Computed values

crystal & space group & theory & volume [Å³ per atom] & experimental value \\
\hline
monoclinic Al5As2InP4 & #8 & GFN1-xTB (tight binding) & 22.2 & - \\
Ba & Fm-3m & MS2 & 65.5 & Ba (Im-3m): volume 62.50 Å³/atom (5 K, diffraction) \\
monoclinic cadmium zinc telluride Cd2ZnTe3 & #5 & r²SCAN & 32.9 & - \\
B1 yttrium nitride & - & PBE & 14.8 & volume 14.50 Å³/atom (diffraction) \\
monoclinic AlB2In5P8 & #6 & PBEsol & 20.8 & - \\
InGaSc2O6 & Cm & PBE & 13.1 & - \\
trigonal barium calcium gallium phosphide BaCaGa4P4 & #164 & PBE & 22.8 & - \\
Sc3Cd & P63/mmc & PET-OMat-S (machine-learned potential) & 23.1 & - \\
cubic aluminum indium nitride Al3InN4 & #215 & optB88-vdW & 11.9 & - \\
tetragonal calcium titanate perovskite & - & PET-OMAD-S+D3(BJ) (machine-learned potential) & 10.8 & volume 11.76 Å³/atom (298 K, diffraction) \\
trigonal BGaP2 & #156 & PET-OMAD-S (machine-learned potential) & 15.5 & - \\
PbSiGe6 & Amm2 & r²SCAN & 24.5 & - \\
W4NbMoC6 & Cm & PBEsol & 10.4 & - \\
rhombohedral lithium silver chloride LiAgCl2 & #166 & PBEsol & 18.4 & - \\
trigonal barium strontium tin oxide Ba2SrSn3O9 & #164 & PBE & 14.4 & - \\
trigonal zinc silicon phosphide (ZnSiP2) & #156 & PBE & 19.6 & - \\
Y2Sc3In3N8 & Cmm2 & PET-OMAD-S (machine-learned potential) & 12.5 & - \\
rhombohedral bismuth telluride (Bi2Te3) & #166 & PET-OMAD-S+D3(BJ) (machine-learned potential) & 31.5 & volume 33.95 Å³/atom (diffraction) \\
tetragonal potassium lanthanum titanium oxide KLaTiO4 & #129 & SevenNet-0 (machine-learned potential) & 14.6 & volume 14.20 Å³/atom (298 K, diffraction) \\
trigonal zirconium silicate (ZrSiO4) & #150 & PET-MAD-S 1.6+D3(BJ) (machine-learned potential) & 20.0 & ZrSiO4 (I41/amd): volume 10.94 Å³/atom (diffraction) \\
cubic magnesium cadmium oxide MgCd3O4 & #221 & SevenNet-l3i5 (machine-learned potential) & 12.9 & - \\
TiCo2Mn & Fm-3m & LDA & 11.4 & - \\
monoclinic indium aluminum arsenide In2AlAs3 & #6 & r²SCAN & 26.4 & - \\
monoclinic AsGa4In2N5 & #8 & PET-OMat-S (machine-learned potential) & 14.8 & - \\